{"compound": "iron oxide Fe2O3", "space_group": "Pbcn, No. 60", "method": "GGA-PBE", "theoretical energy band gap [eV]": 1.25, "observed": "Fe2O3 (hematite, R-3c): band gap 2.2 eV"}
{"compound": "lanthanum iron oxide LaFeO3", "space_group": "R-3c, No. 167", "method": "GGA-PBEsol", "theoretical energy band gap [eV]": 0.00}
{"compound": "CsH2AsO4", "space_group": "Fdd2", "method": "GGA-PBE", "ρ [g cm⁻³]": 3.37, "formation energy ΔE_cp relative to the most competing phases [meV/atom]": -34, "cohesive energy per atom [eV per atom]": 3.97, "observed": "CsH2AsO4 (I-42d): density 3.53 g/cm³ (single crystal)"}
{"compound": "Ba1 F6 Se1", "space_group": "R-3m, No. 166", "method": "HSE06 hybrid DFT", "theoretical smallest valence-to-conduction band separation at the same k-point [eV]": 5.55}
{"compound": "lithium zinc oxide Li2ZnO2", "space_group": "Pc, No. 7", "method": "r2SCAN meta-GGA", "magnetization M [μB per atom]": 0.00}
{"compound": "Mo5Sb4", "space_group": "I4/m", "method": "r2SCAN meta-GGA", "shear modulus G [GPa]": 60, "Young's modulus [GPa]": 154}
{"compound": "FeV2Se4", "space_group": "I41md", "system": "transition: Curie", "method": "PBE linear response, Monte Carlo", "T_C (linear response) [K]": 219}
{"compound": "zirconium rhodium antimonide Zr5RhSb3", "space_group": "P63/mcm, No. 193", "method": "GGA-PBE", "magnetization M [μB per atom]": 0.00}
{"compound": "chalcopyrite CuGaSe2", "method": "r2SCAN meta-GGA", "ρ [g cm⁻³]": 5.54, "formation energy ΔE_cp relative to the most competing phases [meV/atom]": -44, "cohesive energy per atom [eV per atom]": 3.52, "observed": "density 5.56 g/cm³ (chalcopyrite), cohesive energy 3.456 eV per atom (mass spectrometry)"}
{"compound": "lithium cobalt oxide Li2CoO3", "space_group": "C2/m, No. 12", "method": "r2SCAN+U+rVV10", "maximum local magnetic moment [μ_B]": 0.93, "μ_0M [T]": 0.00, "lowest energy among non-FM spin configurations, referenced to FM [meV per magnetic atom]": -5}
{"compound": "C1 Mn2 O6 Se1", "space_group": "R3, No. 146", "method": "r2SCAN+U", "magnetization M [μB per atom]": 0.00}
{"compound": "Hf-Mn-Rh compound HfMnRh2", "space_group": "P4/mmm, No. 123", "method": "r2SCAN meta-GGA", "ρ [g cm⁻³]": 11.71, "cohesive energy per atom [eV per atom]": 5.95, "Fermi-level density of states [per eV per atom]": 0.25}
{"compound": "As1 Co3 O8", "space_group": "C2/m, No. 12", "method": "r2SCAN+U", "maximum local magnetic moment [μ_B]": 1.03, "μ_0M [T]": 0.00, "lowest energy among non-FM spin configurations, referenced to FM [meV per magnetic atom]": -5}
{"compound": "MnRhZn", "space_group": "I4mm", "method": "r2SCAN meta-GGA", "ρ [g cm⁻³]": 8.90, "cohesive energy per atom [eV per atom]": 3.78, "Fermi-level density of states [per eV per atom]": 0.361}
{"compound": "ordered Hf0.5Zr0.5", "space_group": "Pmmm, No. 47", "method": "r2SCAN meta-GGA", "ρ [g cm⁻³]": 9.91, "formation energy ΔE_cp relative to the most competing phases [meV/atom]": 41, "cohesive energy per atom [eV per atom]": 6.01, "Fermi-level density of states [per eV per atom]": 0.71}
{"compound": "Cr3 Na2 O8 Si2", "space_group": "P4, No. 75", "method": "r2SCAN+U", "ρ [g cm⁻³]": 3.49, "formation energy ΔE_cp relative to the most competing phases [meV/atom]": 303}
{"compound": "Eu-Rh-Pd compound Eu2RhPd", "space_group": "Pmma, No. 51", "method": "r2SCAN meta-GGA", "ρ [g cm⁻³]": 8.76, "formation energy ΔE_cp relative to the most competing phases [meV/atom]": 47, "cohesive energy per atom [eV per atom]": 4.01, "Fermi-level density of states [per eV per atom]": 1.34}
{"compound": "As1 F6 In1", "space_group": "R-3, No. 148", "method": "HSE06 hybrid DFT", "theoretical smallest valence-to-conduction band separation at the same k-point [eV]": 4.76}
{"compound": "Ce3O3Br2", "space_group": "P4/nmm", "method": "HSE06 hybrid DFT", "theoretical smallest valence-to-conduction band separation at the same k-point [eV]": 0.74}
{"compound": "HfTa2CAs", "space_group": "Cmcm", "method": "r2SCAN meta-GGA", "formation energy from the elements [eV per atom]": -0.71}
{"compound": "Al2 C1 N2 Si1", "space_group": "R3m, No. 160", "method": "r2SCAN meta-GGA", "V/N [Å³ per atom]": 10.4}
{"compound": "Sr9P5N12", "space_group": "C2/m", "method": "r2SCAN, on the structure from HSE06, of the electrons alone, at long wavelengths", "r2SCAN refractive index": 2.252, "birefringence calculated with r²SCAN": 0.104}
{"compound": "Mn-Pt-Zn compound Mn2Pt5Zn", "space_group": "P4mm, No. 99", "method": "r2SCAN meta-GGA", "formation energy from the elements [eV per atom]": -0.55}
{"compound": "Ac-Mn-Sn compound AcMn4Sn2", "space_group": "P42/mnm, No. 136", "method": "r2SCAN meta-GGA", "formation energy from the elements [eV per atom]": -0.28}
{"compound": "H1 O1 Tl1", "space_group": "P3m1, No. 156", "method": "rev-vdW-DF2", "V/N [Å³ per atom]": 18.5}
{"compound": "Au-Cd compound AuCd", "space_group": "P-3, No. 147", "method": "r2SCAN meta-GGA", "V/N [Å³ per atom]": 18.8, "observed": "AuCd (Pm-3m): volume 18.30 Å³/atom (diffraction)"}
{"compound": "silver vanadium oxide AgVO3", "space_group": "Fddd, No. 70", "method": "the learned potential PET-OMATPES, at its own relaxed structure and not DFT's", "volume V from ML-potential-only geometry optimization [Å³ per atom]": 13.80, "MLFF formation energy at the MLFF-optimized geometry [eV per atom]": -1.659, "energy above hull after MLIP-only relaxation [meV/atom]": 140}
{"compound": "Ba1 Cu1 F1 S1", "space_group": "Cmcm, No. 63", "method": "r2SCAN meta-GGA", "V/N [Å³ per atom]": 22.6}
{"compound": "radium actinium protactinium oxide Ra2AcPaO6", "space_group": "C2/m, No. 12", "method": "r2SCAN meta-GGA", "magnetization M [μB per atom]": 0.00}
{"compound": "Pt2Cu3Al3", "space_group": "Pn-3m", "method": "r2SCAN meta-GGA", "V/N [Å³ per atom]": 13.4}
{"compound": "Br1 Sc1 Te1", "space_group": "Pmmn, No. 59", "method": "r2SCAN+D4", "ρ [g cm⁻³]": 4.56}
{"compound": "perovskite KVF3", "space_group": "Pm-3m", "method": "GGA-PBE", "formation energy from the elements [eV per atom]": -2.64}